Experiment gives Cs3GeTe3 (C2/c) a volume of 43.44 Å³/atom (diffraction). According to r²SCAN+rVV10, Cs$_3$GeTe$_3$ in C2/c has a cell volume per atom of 44 A^3/atom.
At the r²SCAN level, CaZrSb$_2$ in P$\bar{3}$m1 shows a cell volume per atom of 29 A^3/atom.